Formula & Space group & System & Method & Remark & Volume [Å³/atom] & experiment \\
\hline
orthorhombic LiSi$_{2}$As$_{3}$ & Imm2 & - & HSE06 & - & 21 & - \\
orthorhombic ScTiRh$_{4}$Ge$_{4}$ & Cmmm & - & PET-OMAD-S (machine-learned potential) & - & 16 & - \\
tetragonal Ti$_{3}$NbMoAl$_{3}$ & P4mm & - & PBEsol & - & 16 & - \\
trigonal HfW$_{2}$SiC$_{4}$ & P3m1 & - & r2SCAN & - & 13 & - \\
orthorhombic VGa & Cmmm & - & PBEsol & doubtful: it relaxed to a cell whose proportions differ from the given one's by over 8% & 14 & - \\
trigonal Rb$_{2}$NaRhBr$_{6}$ & P$\bar{3}$m1 & - & optB88-vdW & - & 32 & - \\
monoclinic InAl$_{2}$GaAsBi$_{3}$ & Pm & - & r2SCAN+D3(BJ)-ATM+SOC & - & 31 & - \\
monoclinic Ac$_{4}$SeS$_{3}$Te$_{2}$ & Cm & - & r2SCAN & - & 34 & - \\
L12 HfPt$_{3}$ & - & - & r2SCAN & - & 16 & HfPt3 (P63/mmc): volume = 15.83 Å³/atom (diffraction) \\
Ga5SbAs4 & I-4m2 & - & HISS & - & 24 & - \\
tetragonal TaAg$_{2}$Cu$_{3}$ & P4mm & - & HSEsol+SOC & - & 14 & - \\
orthorhombic AgAl$_{3}$ & Pmmn & - & EAM (force field) & - & 17 & - \\
tetragonal Ni$_{2}$CuAl & P4/mmm & - & EAM (force field) & doubtful: it relaxed to a cell whose proportions differ from the given one's by over 8% & 12 & - \\
cubic RuCuTi$_{2}$ & Fm$\bar{3}$m & - & HSE06 & - & 14 & - \\
hexagonal Sn$_{2}$PbSi & P$\bar{6}$m2 & -3% uniaxial strain parallel to [0001] & HSEsol & - & 31 & - \\
monoclinic GeSi$_{7}$ & Cm & biaxially strained by -0.8% in the (001) plane & Tersoff (force field) & - & 20 & - \\